- Mn2PtNi5 (space group P4/mmm): PET-OMat-S (machine-learned potential) formation energy -0.18 eV per atom
- epsilon-Ag₃Sn, +2.4% biaxial strain parallel to (010): CHGNet 0.3.0 (machine-learned potential) E(ε) − E(0) 4.187 meV/atom, ⟨σ_∥⟩ (tension positive) 1.385 GPa
- ZrPtS2Se2, sheet, +1.5% uniaxial strain along a shortest lattice vector: MS2 harmonic average of the effective mass of holes over crystal directions 0.588 m_0, E(ε) − E(0) 1.842 meV/atom, 2D uniaxial stress σ (positive in tension) 1.183 N/m
- ZrWMo2N4 (space group P-3m1), +1.2% biaxial strain in the (0001) plane: DFT-PBE strain perpendicular to the (0001) plane -0.624 %
- BiInS₃, two-dimensional crystal, lattice parameters set to BiInSe₃ values: DFT-PBEsol mean nearest-neighbour distance 2.690 Å, thickness between the outermost atoms 5.996 Å, average S-site bond length (first coordination sphere) 2.778 Å
- 8H-zinc(II) sulfide: HSE06@PBE theoretical energy band gap 3.41 eV; vs experimental value: band gap 3.83 eV (8H)
- ordered Si₀.₅Ge₀.₂₅Sn₀.₂₅ (space group Cm): SevenNet-0 (machine-learned potential) volume 24.6 A^3/atom
- molybdenum ditelluride, two-dimensional crystal, +6% uniaxial strain along the shortest lattice vector: DFT-PBE unit-cell parameter a 3.697 Å, length of lattice vector b 6.265 Å, mean nearest-neighbour distance 2.762 Å, thickness between the outermost atoms 4.113 Å, d_min(Te–first shell) 2.727 Å, longest Te–X distance (X = first-shell neighbor) 2.859 Å
- ordered AgGa₀.₅Al₀.₅O₂ (space group C2/m), lattice parameters set to Na₂GaAlO₄ values: rSCAN theoretical minimum direct energy gap 1.829 eV
- V₃Se₄ (space group C2/m), spin-restricted: DFT-PBE density of states within about 0.4 eV of the Fermi energy 0.839 states/eV per atom
- Ba₂ZrPbO₆ (space group Fm-3m), -2% biaxial strain parallel to (001): HSE06@PBE theoretical energy band gap 3.92 eV
- GeZnSSe (space group P-6m2): rev-vdW-DF2 density of states within about 0.2 eV of the Fermi energy 0.276 states/eV per atom
- BaB₂S₄ (space group Cc), +2.4% biaxial strain parallel to (100): HSE06@PBE theoretical minimum direct energy gap 3.741 eV
- TaW₃Mo₂N₆ (space group P3m1), -0.8% biaxial strain parallel to (0001): PET-OMat-S (machine-learned potential) E(ε) − E(0) 2.299 meV/atom, ⟨σ_∥⟩ (tension positive) -4.510 GPa
- L11 PtCu (space group R-3m), ε_[0001] = +1%, uniaxial: MEAM (force field) volume 13.9 A^3/atom
- La2RuAlO6 (space group P4/mmm): DFT-PBEsol formation energy -2.73 eV per atom
- Cu₃HgC (space group Pm-3m), (001) plane strained biaxially by +2.4%, remaining dimensions unchanged: DFT-PBEsol density of states within about 0.2 eV of the Fermi energy 0.320 states/eV per atom
- hcp cadmium metal (space group P6₃/mmc), ε_[11-20] = +0.75%, uniaxial: DFT-PBE volume 21.9 A^3/atom; vs experimental value: unstrained Cd (P63/mmc): volume 21.59 Å³/atom (diffraction)
- ordered Si₀.₅Ge₀.₅ (space group Imm2): GFN1-xTB (tight binding) G_VRH 38.78 GPa, Hill Young's modulus E_H 99.54 GPa, Hill-averaged Poisson ratio 0.283, H_V (empirical estimate) 5.856 GPa, longitudinal acoustic velocity (polycrystalline average) 5.959 km/s, polycrystalline transverse sound velocity 3.277 km/s
- ordered Hf₀.₅Zr₀.₂₅Ti₀.₂₅O₂ (space group P-4m2), at 1.5 GPa: DFT-PBE relative change in volume ΔV/V_0 -0.905 %
- LuBiTi₂O₆ (space group P4/mmm): DFT (LDA) formation energy -2.80 eV per atom
- Cu₃Co (space group Pmm2): PET-OMat-S (machine-learned potential) frequency of the lowest Γ-point optical mode (negative values denote imaginary frequencies) 107.3 1/cm
- ordered W₀.₅Mo₀.₅Ru₃ (space group P-6m2): DFT-PBEsol density of states within about 0.2 eV of the Fermi energy 1.007 states/eV per atom
- TiHf₂TaO₈ (space group Pmmm): AM05 (remark: doubtful) density of states within about 0.4 eV of the Fermi energy 0.309 states/eV per atom
- MnP-type PdGe (space group Pnma), -1.5% uniaxial strain along [001]: DFT-PBE (remark: doubtful: the k-mesh, or the interpolation on it, may be too coarse) density of states within about 0.2 eV of the Fermi energy 0.247 states/eV per atom
- Li₂BaTa₂O₇ (space group I4/mmm): DFT-PBEsol (remark: without LO-TO splitting) highest phonon wavenumber at q = 0 (without LO–TO splitting) 780 1/cm
- Nb₂S₅ (space group I4/mmm): DFT-PBE B_0 56 GPa
- CoPd₃GeSi₃ (space group Pm): LAK density of states within about 0.2 eV of the Fermi energy 0.289 states/eV per atom
- ZrMoN₂ (space group P-3m1): DFT (r2SCAN) density of states within about 0.2 eV of the Fermi energy 0.293 states/eV per atom
- cubic cesium lead tribromide (space group Pm-3m): PBE+SOC conduction-band effective mass 0.12 m_0
- TiTaGeSi₃ (space group C222), -1.5% biaxial strain parallel to (010): DFT-PBEsol volume 14.1 A^3/atom
- ordered Si₀.₃₇₅Ge₀.₆₂₅ (space group Pmm2), (100) plane strained biaxially by +1.5%, remaining dimensions unchanged: Tersoff (force field) frequency of the lowest Γ-point optical mode (negative values denote imaginary frequencies) 116.3 1/cm